Calculated properties

Calculations on Cs2KMnF6 (space group Fm-3m) with r2SCAN0 yield a K0 of 40 GPa.
In experiments on Ru (P63/mmc), the bulk modulus is 320 GPa. Calculations on hcp Ru (space group P63/mmc) with PET-OMAD, Reuss's bound at 300 K, on a structure that the potential relaxed and DFT didn't yield a K0 of 318 GPa.
In the lab, Mo2Zr (Fd-3m) shows a bulk modulus of 200.4 GPa. Calculations on C15 Mo₂Zr with DFT (LDA) yield a K0 of 211 GPa.
Experimentally, V3Si (Pm-3n) has a bulk modulus of 176 GPa (300 K). With BLYP, we obtain for A15 trivanadium silicide (space group Pm3̄n) a K0 of 177 GPa.
Experiment gives YbS (Fm-3m) a bulk modulus of 74 GPa. Calculations on NaCl-type ytterbium monosulfide with DFT (LDA) yield a K0 of 80 GPa.
When TiNiSn (F-43m) is measured, the bulk modulus is 124.9 GPa. With rVV10, we obtain for half-Heusler titanium nickel tin a K0 of 123 GPa.
With vdW-DF3-opt2, we obtain for kagome metal Bi₅Ti₃Cs a K0 of 30 GPa.
In the lab, PbMoO4 (I41/a) shows a bulk modulus of 71 GPa. Calculations on scheelite-type lead molybdate (on the r2SCAN structure) with AFQMC, under hydrostatic pressure (remark: in a supercell of 12 atoms, carried to the infinite crystal by the RPA) yield a K0 of 69 GPa.
With revTPSS, we obtain for arcanite (potassium sulfate) a K0 of 26 GPa.
Experiment gives Ru4LaP12 (Im-3) a bulk modulus of 172 GPa (powder, high-pressure synchrotron XRD). With MS2, we obtain for filled skutterudite Ru₄LaP₁₂ a K0 of 176 GPa.
Measurements on CaCO3 (R-3c) find a bulk modulus of 74.7 GPa (adiabatic). Calculations on calcite calcium carbonate with r2SCAN, Reuss's bound at 300 K yield a K0 of 76 GPa.
Experimentally, Mg10Si3O18H4 (superhydrous phase B, Pnnm) has a bulk modulus of 142.6 GPa (quartz pressure standard, diamond anvil cell). Calculations on Mg₁₀Si₃O₁₈H₄ (space group Pnn2) with PET-OMat, Reuss's bound at 300 K, on a structure that the potential relaxed and DFT didn't yield a K0 of 128 GPa.
Measurements on ErVO4 (I41/amd) find a bulk modulus of 134 GPa (single crystal, single-crystal XRD in helium). Calculations on zircon-type erbium orthovanadate with RPBE yield a K0 of 120 GPa.
When CaSi2O5 (C2/c) is measured, the bulk modulus is 178.2 GPa (titanite structure, A2/a, isothermal, high-pressure phase, K' fixed at 4, high-pressure X-ray diffraction). With PBEsol, Reuss's bound, as under hydrostatic pressure, we obtain for monoclinic CaSi₂O₅ a K0 of 163 GPa.
In experiments on Re2C (P63/mmc), the bulk modulus is 405 GPa (powder XRD under compression). With DFT-PBE, we obtain for Re2C (space group P63/mmc) a K0 of 402 GPa.
As measured, TaC (Fm-3m) has a bulk modulus of 283 GPa (rock salt, single crystal, from measured single-crystal elastic constants). With optB88-vdW, we obtain for rock-salt tantalum carbide (space group Fm3̄m) a K0 of 326 GPa.